Simulation summary

LC-ωPBE run on Pb3S8Sn in R-3, no. 148 finished: computed electronic band gap = 5.03 eV
HSE12s run on LiPbTeF in P4/nmm, at 6 GPa finished: computed electronic band gap = 1.53 eV
HISS run on CuNi2Ru in P-6m2, no. 187, under uniaxial strain of -1.5% in the [1-100] direction finished: computed electronic band gap = 0.00 eV
HISS+SOC run on BaFLaS2 in P4/nmm, no. 129 finished: computed electronic band gap = 1.53 eV
SCAN0 run on Cs2TlCl3 in Immm, -1.5% biaxial strain in the (001) plane finished: computed electronic band gap = 5.95 eV
hybrid DFT (HSE06) run on La2N in P4/mmm, no. 123, using the La2O cell parameters finished: computed electronic band gap = 0.00 eV
DD-RSH-CAM run on Fr2Li3I5 in C2/m finished: computed electronic band gap = 6.16 eV
DFT (r2SCAN) run on RhV in Cmmm, no. 65, +4.5% (100) biaxial strain, out-of-plane dimension fixed finished: computed electronic band gap = 0.00 eV
DFT (r2SCAN) run on In6NP4As in R3, -1% biaxial strain in the (0001) plane (remark: doubtful: the gap is so narrow that the bands may be crossed or inverted) finished: computed electronic band gap = 0.09 eV
LAK run on ordered Ba2Mg0.5Zn0.5 in P4/mmm, no. 123 finished: computed electronic band gap = 0.00 eV
DFT (r2SCAN) run on Cd2Mg2Te5Zn in R3m, no. 160, under +3.38% shear between [0001] and [1-100] finished: computed electronic band gap = 1.55 eV
hybrid DFT (HSE06) run on Sb2SnTe4 in R-3m, no. 166, biaxially strained by -2.4% in the (0001) plane finished: computed electronic band gap = 0.44 eV
hybrid DFT (HSE06) run on ordered K0.2Na0.8F in R-3m, no. 166 finished: computed electronic band gap = 8.28 eV
hybrid DFT (HSE06) run on Al2CrCu2W in P4mm, no. 99 finished: computed electronic band gap = 0.00 eV
PBEsol+DMFT run on Au3VTe4 in P-43m finished: computed electronic band gap = 0.00 eV
PBE0-1/3 run on AsCsGaH in P3m1, no. 156 finished: computed electronic band gap = 2.88 eV
DFT-LDA run on Ba2ZrGeO6 in Fm-3m finished: computed electronic band gap = 4.08 eV
PBEsol+D3(BJ) run on magnesium aluminate spinel in Fd-3m, no. 227, -4.5% strain along the [111] axis, no transverse cell relaxation finished: computed electronic band gap = 5.47 eV
hybrid DFT (HSE06) run on Al3GaO8Ti in Cm, no. 8 finished: computed electronic band gap = 4.34 eV
LDA+U run on BaMn2P2 in P-3m1 finished: computed electronic band gap = 0.00 eV
GW (G0W0@HSE06) run on N2SiSr in I-42d, no. 122, using the SrGeN2 cell parameters finished: computed electronic band gap = 4.77 eV [observed: unstrained N2SiSr (P21/c): band gap = 4.2 eV (powder, diffuse reflectance)]
hybrid DFT (HSE06) run on MgCN2 in R-3m, -3% uniaxial strain along [11-20] finished: computed electronic band gap = 4.85 eV
HLE16 run on α-bismuth telluride finished: computed electronic band gap = 0.93 eV [observed: band gap = 0.14 eV (rhombohedral)]
DD-PBE0 run on BHS in P2_1/m, no. 11, using the BSF cell parameters finished: computed electronic band gap = 5.85 eV
hybrid DFT (HSE06) run on MgScTa in I4mm, on the lattice of MgScZr finished: computed electronic band gap = 0.00 eV
hybrid DFT (HSE06) run on CGaMn3 in Pm-3m, no. 221 finished: computed electronic band gap = 0.00 eV
DFT (r2SCAN) run on AlBr4HgSnTl in Cm, no. 8 finished: computed electronic band gap = 0.65 eV
revM06 run on ordered InAs0.8Sb0.2 in I-4, no. 82, under +2.4% shear between [001] and [110] (remark: doubtful: the step to a band edge, which was taken from another method's bands, may not hold here) finished: computed electronic band gap = 1.46 eV
rev-vdW-DF2 run on ordered Mg0.5Cd0.5Te in P4/mmm, no. 123 finished: computed electronic band gap = 0.00 eV
DFT-LDA run on B6MoV2 in P6/mmm, no. 191 finished: computed electronic band gap = 0.00 eV
DFT (PBEsol) run on La3Ag2Al in P-3m1 finished: computed electronic band gap = 0.00 eV
PBEsol+D3 run on GeC in P42/mnm, on the lattice of SiC finished: computed electronic band gap = 1.99 eV